A neutral La vacancy (7-fold site) in La3InSn3 (space group P-1) (28-atom cell) was studied in PBEsol, where its electronic density of states near the Fermi level (within about 0.4 eV) equals 0.697 states/eV per atom. Silicon substituting for germanium in Ag2GeTe3 (space group Cc, No. 9) (1 in 6) was studied in MS-B86bl (remark: doubtful: it includes the strain energy of another functional's geometry), where its substitutional energy equals 0.09 eV. Within HSE06, Al substituting for Ga in rhombohedral LaGaO3 (space group R-3c) (1 in 8) is found to have a calculated maximum gap around the Fermi energy of 5.758 eV and a calculated energy gap between occupied and unoccupied states of 5.758 eV. Measurements on undoped LaGaO3 (Pnma) find a band gap of 4.4 eV. Within PBEsol, HgCd5S5Se (space group Pm, No. 6) is found to have a direction-averaged hole mass m_h (harmonic mean) of 0.213 m_e and a formation energy referenced to the R3m phases of Cd6S5Se and Hg6S5Se of -0.289 meV per atom. Mn substituting for Si in tetragonal SiS2 (space group I-42d) (1 in 8) was studied in TASK, where its cell spin magnetic moment equals 3 μ_B and its max. atomic spin moment m_s equals 3.478 μ_B. Within PET-OMat-S (machine-learned potential), AuPdCo2La4C2 (space group I4/mmm, No. 139) is found to have an elastic-constant Debye temperature T_D of 247.7 K. Within mBEEF, ScPt2Si (space group Cmcm) (remark: doubtful: it includes the strain energy of another functional's geometry) is found to have an E_f of -1.25 eV/atom. Neutral antisite germanium on the palladium sublattice (site 2 of 3) in Pd4Sr2Ge3Si (space group P-4m2, No. 115) (30-atom cell) was studied in optB88-vdW, where its electronic density of states near the Fermi level (within about 0.4 eV) equals 0.450 states/eV per atom.